DFT results

rhombohedral Ti4IrNi3 (R-3m, no. 166) by DFT-r2SCAN -> cell volume per atom 13.7 Å^3/atom
Tl2LiAgBr2Cl2 (Pmm2) by vdW-DF3-opt1 (remark: doubtful: it includes the strain energy of another functional's geometry) -> E_form -1.11 eV per atom
orthorhombic Mo3NbCN2 (Imm2, no. 44) by PET-OMat-S (machine-learned potential) -> E_form -0.37 eV per atom
orthorhombic In2W3O12, +3% biaxial strain in the (001) plane by DD-RSH-CAM -> computed band-gap energy 8.43 eV
orthorhombic Sc4P2SbAsO16 (Immm, no. 71) by DFT-PBEsol -> E_onset (α = 10 μm⁻¹) 4.488 eV, reflectance (589 nm) 15.35 %, index of refraction n for 589 nm light 2.285, imaginary part of the refractive index at 589 nm 0.078, index of refraction n for 193 nm light 2.266, imaginary part of the refractive index at 193 nm 0.818
trigonal BaMn2F6 (P-31m, no. 162), on the lattice of SrMn2F6 by DFT-HSE06 -> net magnetic moment μ 1.11 μ_B/atom
hexagonal SrAgAs (P-6m2, no. 187) by PET-MAD-S 1.6 (machine-learned potential) -> elastic stiffness c44 21.24 GPa, Poisson's ratio (Hill) 0.257, speed of sound (longitudinal, polycrystalline) 3.950 km/s, vt (polycrystal) 2.259 km/s, Debye temperature ΘD from the average sound velocity 254.7 K; vs measured: SrAgAs (P63/mmc): Debye temperature 220 K (single crystal, calorimetric, low-temperature Cp/T fit with T^3 and T^5 terms)
rhombohedral SrY4Se5 (R-3m, no. 166), +2.25% shear strain between [0001] and [1-100] by DFT-r2SCAN -> D(E) averaged from about 0.2 eV below to about 0.2 eV above EF 0.378 states/eV per atom, energy relative to the unstrained structure 2.385 meV per atom, shear stress σs 1.362 GPa